Computed values

[r2SCAN meta-GGA] FeO (P-1): maximum on-site magnetic moment = 3.43 μ_B, magnetization = 0.00 T, magnitude of the spin polarization at the Fermi level = 0.0 %, ferromagnetic stabilization energy relative to the lowest competing magnetic order = -8 meV per magnetic atom; vs observed: FeO (Fm-3m): ordered moment = 4.03 μB (for Fe, for the composition Fe₀.₉₉O, at 8 K, by neutron diffraction, on a powder)
[r2SCAN meta-GGA] CrS (C2/c): maximum on-site magnetic moment = 3.31 μ_B, magnetization = 0.00 T, ferromagnetic stabilization energy relative to the lowest competing magnetic order = -103.8 meV per magnetic atom; vs observed: ordered moment = 3.4 μB (monoclinic, for Cr, neutron diffraction)
[r2SCAN+rVV10] Janus SnSeS: theoretical density = 5.15 g/cm^3, ΔE vs. competing phases = 14 meV/atom, atomization energy per atom = 3.55 eV/atom
[HSE06 hybrid DFT] CsLiTeO4 (I-4): computed minimum direct band gap = 5.00 eV, computed Eg^SOC = 4.98 eV, theoretical density = 3.79 g/cm^3, ΔE vs. competing phases = 25 meV/atom
[r2SCANh] LiCo2O4 (P2/m): magnetic moment = 0.00 Bohr magnetons per atom
[GGA-PBE] PbI2 (P4/mmm): theoretical density = 5.48 g/cm^3, ΔE vs. competing phases = 147 meV/atom, atomization energy per atom = 2.38 eV/atom; vs observed: PbI2 (P-3m1): cohesive energy = 139.7 kcal/mol; PbI2 (hexagonal, P-3m1): density = 6160 kg/m³ (298 K)
[r2SCAN meta-GGA] Na3Pt10Si5 (R32): average volume per atom = 16.9 Å^3/atom
[r2SCAN+U] Rb2Co2O5 (Cmc21): average volume per atom = 17.4 Å^3/atom
[r2SCAN meta-GGA] NaCrH4 (C2/c): theoretical density = 2.28 g/cm^3, atomization energy per atom = 2.42 eV/atom
[r2SCAN meta-GGA] Zr2InC MAX phase (P63/mmc): rigidity modulus = 89 GPa, elastic modulus = 216 GPa
[GGA-PBE] KMnZrF7 (Cmcm): magnetic moment = 0.00 Bohr magnetons per atom
[HSE06 hybrid DFT] Ra2CmNbO6 (Fm-3m): computed minimum direct band gap = 3.64 eV
[r2SCAN meta-GGA] KCaH3 (Pm-3m): E_form = -0.48 eV/atom
[HSE06 hybrid DFT] Cs6Ni2O7 (P-1): Heyd–Scuseria–Ernzerhof (HSE06) energy gap Eg = 1.66 eV
[r2SCAN+U] Y4CuFe2O12 (P-1): theoretical density = 5.49 g/cm^3, ΔE vs. competing phases = 67 meV/atom
[r2SCAN meta-GGA] lithium niobite (LiNbO2), spin-restricted: computed energy band gap = 1.84 eV
[r2SCAN meta-GGA] Mn6Ni16As7 (Fm-3m): E_form = -0.30 eV/atom
[PBEsol+DMFT at 600 K] Na2CoS2 (Ibam), double counting: following, kelvin: 600: proportion of states on the magnetic ions at that gap's poorer edge = 59 %
[G0W0 from HSE06] CdCl2-type CoCl2: spin-conserving Eg^dir (G0W0/HSE06) = 5.42 eV, energy separation between spin-up and spin-down conduction band minima from one-shot GW on HSE06 = 0.00 eV, QP energy gap Eg from HSE06-based G0W0 = 5.33 eV, exchange splitting of the valence band maximum from G0W0 on top of HSE06 = 0.00 eV; vs observed: optical gap = 3.35 eV (single crystal, charge-transfer absorption edge)
[r2SCAN+U] MgFe3O2(PO4)2 (P21/c): E_form = -2.28 eV/atom
[r2SCAN meta-GGA] LaCu4Ga2 (I4/mmm): magnetic moment = 0.00 Bohr magnetons per atom
[GGA-PBE] Rb2Li2SiS4 (C222): magnetic moment = 0.00 Bohr magnetons per atom
[PBEsol+DMFT at 600 K, paramagnetic] Cr3ReO8 (Cmmm), double counting: following, kelvin: 600: DMFT spectral gap in the paramagnetic state = 0.4 eV, maximum persistent local moment μ_loc (one Cartesian component, paramagnetic DMFT) = 2.9 μ_B, max. local √⟨m_z²⟩ (DMFT) = 3.04 μ_B
[GGA-PBE] BaSn(SO4)2 (I-4): computed energy band gap = 3.71 eV
[r2SCAN meta-GGA] Ca4LaMg4In (P4/m): magnetic moment = 0.00 Bohr magnetons per atom
[r2SCAN+rVV10] K4CdZnS4 (I222): E_form = -1.22 eV/atom
[GGA-PBE] WPt3 (P63/mmc): compression modulus = 276 GPa
[GGA-PBE] distorted rutile CrF2 (P21/c): maximum on-site magnetic moment = 3.00 μ_B, magnetization = 0.00 T, ferromagnetic stabilization energy relative to the lowest competing magnetic order = -5.7 meV per magnetic atom; vs observed: ordered moment = 3.96 μB (distorted rutile, for Cr)
[r2SCAN+U, Reuss's bound at 300 K] Cs2NaMoF6 (Fm-3m): bulk modulus at room temperature (Reuss average, r2SCAN+U) = 36 GPa
[r2SCAN+D3] HgIBr (Pmmn): magnetic moment = 0.00 Bohr magnetons per atom
[r2SCAN meta-GGA] PbMn7O12 (Im-3): average volume per atom = 10.2 Å^3/atom
[r2SCAN meta-GGA] V4GeBC2 (P-6m2): compression modulus = 236 GPa